Sc2Se2Te (space group R-3m), two-dimensional (2D) nanosheet, number of layers: 1 by r2SCAN (remark: doubtful: it includes the strain energy of another functional's geometry) -> formation energy -1.72 eV per atom
Ti2GeO6 (space group C2) by LDA (remark: doubtful: it includes the strain energy of another functional's geometry) -> formation energy -2.77 eV per atom
NbWTi2O8 (space group Immm) by r2SCAN (remark: doubtful: it includes the strain energy of another functional's geometry) -> formation energy -2.80 eV per atom
Ga2In2P3As (space group R3m) by PBE -> formation energy -0.27 eV per atom
WMoSe2Te2 (space group P-6m2) by r²SCAN+rVV10 -> formation energy -0.42 eV per atom
1T-SnSSe by LDA -> formation energy -0.42 eV per atom
MgAl2H8 (magnesium aluminum hydride) (space group P-3m1) by PBEsol+D3(BJ) -> formation energy 0.01 eV per atom [experiment: formation enthalpy -23.1 kcal/mol]
PdNiGeSi (space group Pmn21) by PBE -> formation energy -0.40 eV per atom
AgYTe2 (space group P-42_1m) by PET-OMAD-S (machine-learned potential) -> formation energy -0.91 eV per atom
delta′-Ti2N (space group I41/amd) by PET-OMAD-S (machine-learned potential) -> formation energy -1.48 eV per atom [experiment: Ti2N (P42/mnm): formation enthalpy -397.4 kJ/mol (handbook value quoted as experimental)]
ZnMgSiO4 (space group C2/m) by PBE -> formation energy -2.34 eV per atom
ordered Hf0.5Zr0.5Si (space group Pmc2_1) by PBEsol -> formation energy -0.96 eV per atom
NbZrHfN3 (space group P3m1) by LDA (remark: doubtful: it includes the strain energy of another functional's geometry) -> formation energy -2.15 eV per atom
Fe4MnTa (space group P6_3mc) by MACE-MPA-0 (machine-learned potential) -> formation energy -0.11 eV per atom
GaScO3 (space group C2/m) by PBE -> formation energy -2.71 eV per atom
Y2MgGe2 (space group P4/mbm) by PET-MAD-S 1.6 (machine-learned potential) -> formation energy -0.89 eV per atom